First-principles data

formula; symmetry; functional; formation energy from the elements [eV/atom]; lab value
Hg4Te3Se; Pmn21; r2SCAN+rVV10; -0.17; -
ErAgTe2; P-421m; r2SCAN+rVV10; -1.06; -
tetragonal thallium monosulfide; I4/mcm, No. 140; r2SCAN+rVV10; -0.33; formation enthalpy -52.72 kJ/mol (298 K)
lithium cobalt arsenide (LiCoAs); P4/nmm, No. 129; r2SCAN; -0.47; -
praseodymium zirconium fluoride (PrZr3F15); R3m, No. 160; r2SCAN; -4.11; -
N2H8NaFeF6; Fm-3m, No. 225; r2SCAN+U; -1.57; -
MoW2Se2S4; P3m1, No. 156; r2SCAN+rVV10; -0.84; -
strontium hafnium ruthenium oxide (Sr2HfRuO6); I4/m, No. 87; r2SCAN; -2.84; -
intermetallic TaW; Fd-3m, No. 227; r2SCAN; -0.07; -
Cs2NaUCl6; Fm-3m; r2SCAN+U; -2.28; formation enthalpy -2200 kJ/mol (298.15 K, solution calorimetry)
sodium praseodymium telluride (NaPrTe2); Fd-3m, No. 227; r2SCAN+rVV10; -1.58; -
LiCl·H2O; Cmcm; r2SCAN; -1.48; formation enthalpy -712.5 kJ/mol for LiH2ClO (powder, 298.15 K, National Bureau of Standards evaluation of thermochemical measurements)
AlSrGeH; P3m1, No. 156; r2SCAN; -0.61; -
sodium bifluoride (NaHF2); R-3m, No. 166; r2SCAN; -2.39; formation enthalpy -920.27 kJ/mol (298 K)
strontium lanthanum gallium oxide (SrLaGa3O7); Cmm2, No. 35; r2SCAN; -2.68; -
yttrium aluminum sulfide (Y3AlS6); Cmc2_1, No. 36; r2SCAN; -2.13; -
Co2Te3O8; C2/c, No. 15; r2SCAN+U; -1.26; formation enthalpy -1514 kJ/mol (powder, 298.15 K, acid-solution calorimetry in 5 N HCl)
intermetallic YGa6; P4/nbm, No. 125; r2SCAN; -0.34; -
nickel cobalt oxide (Ni2Co3O8); P-1, No. 2; r2SCAN+U; -0.99; -
lithium lanthanum molybdenum oxide (LiLa2MoO6); P2_1/c, No. 14; r2SCAN+U; -3.03; -
Ba2N; R-3m; r2SCAN+rVV10; -0.64; -
Dy2Cu(SO4)2(TeO3)2; P-1; r2SCAN; -2.00; -
CaHfSiO5; C2/c; r2SCAN; -3.47; -
lanthanum bismuth sulfide (LaBiS3); P2_1/m, No. 11; r2SCAN+rVV10; -1.46; -
copper(II) hexafluoroantimonate (CuSb2F12); P-1, No. 2; r2SCAN+rVV10; -2.37; -
ordered Ga0.5Al0.5O; R-3m, No. 166; r2SCAN; -2.41; -
double perovskite TiNiLa2O6; -; r2SCAN+U; -3.25; -
CuGeIrS4; Imma; r2SCAN; -0.53; -
CrTbTeO6; P-31c, No. 163; r2SCAN+U; -2.41; -
AgCuPO4; P21/c; r2SCAN; -1.50; -
Cu2Ba2SeSF2; P4mm, No. 99; r2SCAN; -2.26; -
Ag3SO4F; P-43m, No. 215; r2SCAN; -1.02; -